formula & space group & system & theory & remark & result & measured \\
\hline
CaHgPH & #166 & - & MACE-MPA-0+D3(BJ) (machine-learned potential) & - & C44 37.78 GPa; polycrystalline Poisson's ratio ν (Hill average) 0.227; polycrystalline longitudinal sound velocity 3.985 km/s; S-wave velocity of the polycrystalline material 2.367 km/s; θ$_{D}$^el 296.2 K & - \\
thiourea (CH4N2S) & Pnma & at 4.5 GPa & r2SCAN+D3(BJ) & - & calculated min. direct gap 3.440 eV & - \\
B3 MgSe & - & - & PET-MAD-S 1.6 (machine-learned potential) & - & V/N 26.4 Å³ per atom & - \\
Cd4HfSiO8 & P2/m & - & mBJ & - & reciprocal of the direction-averaged inverse hole effective mass 2.977 m_e & - \\
GaSb$_{3}$P$_{3}$As & #6 & - & SCAN+rVV10 & - & D(E) averaged from about 0.2 eV below to about 0.2 eV above E$_{F}$ 0.219 states/eV per atom & - \\
FePt$_{3}$Ni$_{2}$ & #1 & atomic ordering with P1 symmetry & r2SCAN+rVV10 & doubtful: it includes the strain energy of another functional's geometry & total energy with respect to the C2/m-ordered phase -17.89 meV per atom & - \\
ScRhInAl$_{4}$ & #123 & - & r²SCAN & - & B$_{0}$ 104 GPa & - \\
NaCNS & #57 & - & PBEsol & - & V/N 17.5 Å³ per atom & NaCNS (Pnma): volume 19.36 Å³/atom (diffraction) \\
SrGa$_{2}$P$_{2}$ & #194 & - & r²SCAN & - & D$_{calc}$ 4.293 g/cm3; average nearest-neighbor distance 2.568 Å; lattice constant a 3.908 Å; cell parameter along the c axis 16.90 Å; ⟨d⟩ from the Ga site to its 4 NNs 2.448 Å & - \\
C10H10AuN2S8 & P-1 & - & PET-OMAD-S+D3(BJ) (machine-learned potential) & - & formation energy from the elements -0.03 eV atom⁻¹ & - \\
Sn$_{4}$H$_{8}$N$_{2}$S$_{2}$ & #15 & biaxially strained by +2% in the (001) plane & r²SCAN & - & reciprocal of the direction-averaged inverse hole effective mass 2.695 m_e & - \\
HfSnSe2Te2 & Pm & - & r2SCAN+D3(BJ) & - & formation energy from the elements -0.75 eV atom⁻¹ & - \\